* AuFeHfSi2 in #119: PBEsol+DMFT largest lasting moment of a d shell in the paramagnet 0.713 μB, largest instantaneous moment of a d shell 1.778 μB, mass enhancement of the quasiparticles 1.697
* ZnV2O6 (zinc metavanadate) in #38, (110)-oriented surface, film 3.7 angstroms in thickness: HSE calculated band gap 4.2 eV [lab value: bulk ZnV2O6 (C2/m): band gap 2.09 eV (powder, diffuse reflectance)]
* Ni9Hf2Ca in #166, neutral missing hafnium atom (VHf), 36 atoms per supercell: HSE density of states within about 0.4 eV of the Fermi level 0.369 states/eV per atom, spin polarisation near the Fermi level -16.52 %, net spin moment of the cell 9.387 μB, largest spin moment on one atom 0.879 μB
* PdGeS in #29: LDA calculated gap between filled and empty levels 0.017 eV
* MnV2Br6 in #12, free-standing 2D crystal, 1 layer thick: LDA (remark: not the ground state) magnetic moment 1.2 μB/atom
* Ni7TaAs2 in #139: HSE calculated band gap 0.0 eV
* Rh2W in #62, (010)-oriented surface, film 8.7 angstroms in thickness: WC (remark: doubtful: it includes the strain energy of another functional's geometry) surface energy 3.0 J/m2
* Ga4Zn3Mg2 in #69, (110)-oriented surface, film 6.6 angstroms in thickness: BEEF-vdW (remark: doubtful: the cells may differ in a second way, such as a distortion that only some of them made, so their differences needn't come from the stated change) density of states within about 0.2 eV of the Fermi level 0.341 states/eV per atom